Calculated properties

[HSE06] In2MgN2 (#194): computed energy band gap = 1.08 eV
[DD-r2SCANH with spin-orbit coupling] ordered Mg0.8Zn0.2Se (#36): computed energy band gap = 4.17 eV
[an estimate of Ce³⁺'s light (r2SCAN+U ΔSCF and a learned potential's force constants, scaled to measurement)] CsSrI3 (cesium strontium iodide) (#63): est. Ce(III) 5d-to-4f transition energy in emission = 3.08 eV
[r2SCAN] CrMo7 (#166): magnetic moment = 0.00 μ_B/atom
[r2SCAN] Ti5In2O2 (Imma): E_form = -1.32 eV/atom
[HSE06] Nb3Sn5O12F (#176): computed direct band gap = 3.68 eV
[r2SCAN+rVV10] zinc-blende AlAs (F-43m): calculated density = 3.72 g/cm3, energy relative to competing phases = -608 meV per atom, cohesive energy per atom = 4.01 eV/atom [experiment: density = 3.73 g/cm³ (300 K), cohesive energy = 178.9 kcal/mol]
[r2SCAN] PdK2S2 (#71): cell volume per atom = 24.2 Å^3/atom
[r2SCAN+rVV10] K3OBr (Pm-3m): magnetic moment = 0.00 μ_B/atom
[r2SCAN] NbZr4C5 (#12): calculated density = 6.80 g/cm3, energy relative to competing phases = 1 meV per atom, cohesive energy per atom = 7.67 eV/atom, total density of states (TDOS) at EF = 0.20 per eV per atom
[HSE06+D3] GaInZnTe4 (#82): magnetic moment = 0.00 μ_B/atom
[r2SCAN] ZnHf5Sb3(11-22) (#193): WF = 3.95 eV
[r2SCAN] Sc3ZrO (P63/mmc): maximum atomic magnetic moment μ_max = 0.64 μ_B, saturation magnetic polarisation Js = 0.00 T, unsigned degree of spin polarisation at EF = 0.00 %, E(lowest non-FM order) − E(FM) = -41.2 meV per magnetic atom
[r2SCAN+rVV10] Bi2Ge3Se6 (#160): shear modulus = 19 GPa, E = 47 GPa
[r2SCAN+rVV10] HfPbS3 (#62): cell volume per atom = 23.5 Å^3/atom [experiment: volume = 23.40 Å³/atom (diffraction)]
[r2SCAN+rVV10] MnBa2Te3(001) (#62): surface energy = 0.49 J m-2